First-principles data

Q: What does DFT (r2SCAN) give for BaPbTi2O6 (Amm2)?
A: The E_form is -3.0 eV/atom.

Q: What does PET-OMAD-S (machine-learned potential) give for ZrNb2RuSi4 (Pm)?
A: The E_form is -0.7 eV/atom.

Task: estimate the SCAN result for ZrRuBi (P-62m) (remark: doubtful: it includes the strain energy of another functional's geometry).
Answer: E_form -0.2 eV/atom

Q: What does DFT (LDA) give for a two-dimensional crystal of PbCl2?
A: The E_form is -1.3 eV/atom.

Task: estimate the DFT (r2SCAN) result for Ga3As2Sb (I-4m2).
Answer: E_form -0.4 eV/atom

Q: What does rev-vdW-DF2 give for YGe2SbSe5 (P3m1)?
A: The E_form is -0.7 eV/atom.

Q: What does DFT-PBE give for BaSr2Sn3O9 (P-3m1)?
A: The E_form is -2.0 eV/atom.

Q: What does SevenNet-0 (machine-learned potential) give for Pt2Ru2GeSi3 (Pm)?
A: The E_form is -0.6 eV/atom.

Q: What does LAK give for HfZrSi2O8 (P-4m2) (remark: doubtful: it includes the strain energy of another functional's geometry)?
A: The E_form is -3.1 eV/atom.

Task: estimate the PET-OMAD-S+D3(BJ) (machine-learned potential) result for CuSbTe2 (Pnma).
Answer: E_form 0.0 eV/atom

Q: What does DFT-PBE give for zinc-blende CdTe (F-43m)?
A: The E_form is -0.5 eV/atom.
In experiments on CdTe (F-43m), the formation enthalpy is -92.5 kJ/mol (single crystal, 298 K).

Task: estimate the DFT (r2SCAN) result for ordered Hf0.5Ti0.5O2 (P4/mmm) (remark: doubtful: it includes the strain energy of another functional's geometry).
Answer: E_form -3.4 eV/atom
In experiments on HfTiO4 (orthorhombic alpha-PbO2 type, disordered, Pbcn), the formation enthalpy is -2034 kJ/mol (powder, 298 K, oxide-melt solution calorimetry with tabulated oxide enthalpies).

Task: estimate the DFT-PBEsol result for Zr2TaNb2N5 (R3m).
Answer: E_form -1.5 eV/atom

Task: estimate the r2SCAN+rVV10 result for MoReTe4 (R3m) (remark: doubtful: it includes the strain energy of another functional's geometry).
Answer: E_form -0.1 eV/atom

Q: What does DFT-PBEsol give for CuCd2ZnO4 (Amm2)?
A: The E_form is -1.0 eV/atom.

Q: What does DFT-PBE give for PbSbO3 (Fm-3m) (remark: doubtful: it includes the strain energy of another functional's geometry)?
A: The E_form is -1.1 eV/atom.

Task: estimate the PBE+D3(BJ) result for TaW3Se5Te3 (Pm).
Answer: E_form -0.4 eV/atom

Q: What does DFT (r2SCAN) give for LiMg14Hf (Amm2)?
A: The E_form is 0.1 eV/atom.

Task: estimate the DFT-PBEsol result for ScBi2AlO6 (P-6m2) (remark: doubtful: it includes the strain energy of another functional's geometry).
Answer: E_form -2.1 eV/atom

Task: estimate the MACE-MPA-0 (machine-learned potential) result for ordered Zr0.5Ti0.5Se2 (Pmmn).
Answer: E_form -1.1 eV/atom

Q: What does SevenNet-0 (machine-learned potential) give for CrFeZnTl (P4mm) (remark: not the ground state)?
A: The E_form is 0.4 eV/atom.

Task: estimate the SevenNet-l3i5 (machine-learned potential) result for ZrTe (P-6m2).
Answer: E_form -0.9 eV/atom

Task: estimate the DFT-PBEsol result for Zn4SnSiO8 (I-4).
Answer: E_form -1.8 eV/atom

Q: What does PET-MAD-S 1.6 (machine-learned potential) give for HfSi7C8 (P3m1)?
A: The E_form is -0.3 eV/atom.

Q: What does PET-MAD-S 1.6 (machine-learned potential) give for LiIn (R-3m)?
A: The E_form is -0.2 eV/atom.

Task: estimate the DFT-PBEsol result for NiCu8Al3 (I-4m2).
Answer: E_form -0.2 eV/atom

Q: What does MACE-MPA-0 (machine-learned potential) give for Pt2AlCu9 (P4/mmm)?
A: The E_form is -0.2 eV/atom.

Q: What does DFT-PBE give for RuNi3Si8 (P4/mmm)?
A: The E_form is -0.4 eV/atom.

Q: What does rVV10 give for Ge2CdZnO4 (Cm) (remark: doubtful: it includes the strain energy of another functional's geometry)?
A: The E_form is -1.3 eV/atom.

Q: What does DFT-PBEsol give for AuLi3 (Fm-3m) (remark: doubtful: it includes the strain energy of another functional's geometry)?
A: The E_form is -0.4 eV/atom.

Task: estimate the LAK result for Nb2S2SeTe (P3m1) (remark: doubtful: it includes the strain energy of another functional's geometry).
Answer: E_form -0.8 eV/atom

Task: estimate the DFT-PBE result for Zn2HfSiO6 (R3) (remark: doubtful: it includes the strain energy of another functional's geometry).
Answer: E_form -2.3 eV/atom